Computed values

[PET-OMAD-S (machine-learned potential)] SrAsP2 [P-1]: mean atomic volume = 22.8 Å^3/atom
[DFT (r2SCAN)] C4N5S3 [P-1]: calculated electronic band gap = 0.00 eV
[r²SCAN+SOC] Y2N3 [P-3m1]: DOS within ~0.2 eV of EF = 1.176 states/eV per atom
[MVS] L12 Pt3Fe, under an applied pressure of 2.5 GPa (remark: not the ground state): DOS within ~0.2 eV of EF = 0.591 states/eV per atom, average Fermi velocity = 4.580 10⁵ m/s, spin polarization near the Fermi level = -54.78 %, maximum local spin moment = 3.505 Bohr magnetons; vs measured: Pt3Fe (Pm-3m) at ambient pressure: ordered moment 3.3 μB (for Fe)
[DFT (r2SCAN)] V2ZnSe4 [C2/m], ε_biax = +1.5% in the (001) plane: mean atomic volume = 18.9 Å^3/atom
[mBJ] Al4PAsSb2 [Cm], +3% strain applied along the [001] axis: electron band mass = 0.38 m_0
[MACE-MPA-0 (machine-learned potential)] Cr5VTa4 [P4/mmm]: lowest optical phonon frequency at Γ (imaginary shown as negative) = 43.65 cm⁻¹
[DFT (r2SCAN)] CoCd4 [Ibam]: total magnetic moment per atom = 0.29 μB per atom
[DFT (r2SCAN)] CrZn3Se4 [P-43m], spins alternating (111) planes: total magnetic moment per atom = 0.00 μB per atom
[PET-MAD-S 1.6 (machine-learned potential)] Sn3TiS4Te4 [C2]: mean atomic volume = 27.7 Å^3/atom
[DFT (r2SCAN)] Sn2Ge3Se2Te3 [Imm2]: heat of formation = -0.15 eV/atom
[revTPSS] CaCsSbCl6 [P312]: electron band mass = 1.45 m_0
[RPA@r²SCAN] TiTa2Hf3N6 [P3m1] (remark: doubtful: it includes the strain energy of another functional's geometry): heat of formation = -1.51 eV/atom
[HSE06+D3(BJ)] C12H16Cl2AuN4O2 [P-1] (remark: doubtful: a missing or small moment may come from starting with too little spin, or none): DOS within ~0.4 eV of EF = 0.066 states/eV per atom
[DFT (r2SCAN)] Pb2SnO4 [Pmc21]: a-axis length = 6.591 Å, lattice parameter b = 8.820 Å, c-axis lattice parameter = 8.820 Å, density ρ = 7.736 g/cm3, average nearest-neighbor distance = 2.158 Å
[vdW-DF-cx] CdMoN2 [P63mc]: DOS within ~0.2 eV of EF = 0.153 states/eV per atom
[DFT (r2SCAN)] Ga3Al3Rh4Ir2 [Pmmm], +2.4% strain applied along the [100] axis: strain energy Es = 3.599 meV atom⁻¹, uniaxial stress (tension positive) = 2.849 GPa
[DFT (r2SCAN)] Al3B5Sb5As3 [P3m1] (remark: doubtful: the result may have an error that comes from the set-up or the analysis): average distance from the Sb site to its first coordination shell = 2.378 Å
[r²SCAN+SOC] PtCr [P4/mmm]: total magnetic moment per atom = 0.00 μB per atom
[HSE06+D3(BJ)] C2H3N [P21/c], under an applied pressure of 1.5 GPa: mean atomic volume = 9.0 Å^3/atom; vs measured: C2H3N (P21/c) at ambient pressure: volume 9.72 Å³/atom (293 K, diffraction)
[r²SCAN+D3(BJ)] Pt2ZrS2Se4 [P-3m1]: heat of formation = -0.92 eV/atom
[r²SCAN+D3(BJ)] SnHf2S2Se4 [P3m1]: calculated smallest direct gap = 1.663 eV
[DFT (PBEsol)] KBe2BO3H2 [R32]: reciprocal of the direction-averaged inverse hole effective mass = 1.932 m_0
[DFT (r2SCAN)] Zn2Pb3Se2Te3 [Imm2] (remark: doubtful: the gap is so narrow that the bands may be inverted): reciprocal of the direction-averaged inverse hole effective mass = 0.472 m_0